Simulation summary

OFR2 predicts that TiCu2 (P4/nmm) has a formation energy of -0.07 eV per atom.
PBEsol+D3 predicts that BaPbS2 (Pm) has a volume of 28.8 Å³ per atom.
BEEF-vdW predicts that ordered Si0.5Ge0.5 (Fmmm) (at a pressure of 2 GPa) (remark: doubtful: the gap is so narrow that the bands may be crossed or inverted) has a theoretical smallest direct gap of 0.254 eV.
r2SCAN+rVV10 predicts that CrNbO6Sr2 (C2/m) (at a pressure of 6 GPa) (remark: not the ground state) has a largest spin moment on one atom of 2.453 μB.
PBEsol+DMFT gives MgPtTiZn (F-43m) a largest lasting moment of a d shell in the paramagnet of 0.157 μB, a largest instantaneous moment of a d shell of 1.714 μB and a mass enhancement of the quasiparticles of 1.171.
LDA gives Ga2GeMn2 (P-3m1) a theoretical band gap of 0.00 eV.
PBEsol predicts that MgS (R3m) has a static dielectric constant of 6.7. When MgS (rock salt, Fm-3m) is measured, the static permittivity is 11.
HSE06 gives ZrMoSe4 (Pmmn) (on the lattice of ZrMoS4) a theoretical band gap of 0.00 eV.
PET-OMAD-S (machine-learned potential) predicts that Rh7Ru (Fm-3m) (remark: without LO-TO splitting) has a highest zone-center phonon of 241 cm⁻¹.
r2SCAN gives CsI2 (C2/m) (+2% biaxial strain in the (100) plane) a longest distance from Cs to its first shell of neighbours of 4.429 Å and a strain normal to the (100) plane of -1.004 %.
MACE-MPA-0 (machine-learned potential) predicts that BaCoFeP2 (I-4m2) has a shear modulus (Hill average) of 49.18 GPa, a Young's modulus (Hill average) of 125.8 GPa, an elastic constant C11 of 185.5 GPa, an elastic constant C12 of 57.99 GPa, an elastic constant C13 of 71.28 GPa and an elastic constant C33 of 107.8 GPa.
WC gives ordered In0.75Ga0.25P (P3m1) a theoretical smallest direct gap of 0.410 eV. Measurements on In0.75Ga0.25P (P63mc) find a band gap of 1.6 eV (nanostructure, 10 K, photoluminescence assigned to band-to-band emission).
SG4 predicts that Mg2CuInSe4 (Cm) has a formation energy of -0.73 eV per atom.
PBEsol gives calcium zirconate (R-3c) a volume of 13.0 Å³ per atom. In the lab, CaZrO3 (Pm-3m) shows a volume of 12.99 Å³/atom (diffraction).
HSE06 predicts that BaCu2In (R3m) has a density of states within about 0.2 eV of the Fermi level of 0.493 states/eV per atom, a mean Fermi velocity of 5.762 10⁵ m/s, an elastic constant C11 of 73.26 GPa, an elastic constant C12 of 28.89 GPa, an elastic constant C13 of 22.02 GPa and an elastic constant C33 of 65.15 GPa.
PET-OMAD-S (machine-learned potential) gives AlAsPTl (R3m) an elastic constant C44 of 24.65 GPa, a Poisson's ratio (Hill average) of 0.291, a longitudinal speed of sound in a polycrystal of 4.215 km/s, a transverse speed of sound in a polycrystal of 2.288 km/s and an elastic Debye temperature of 260.2 K.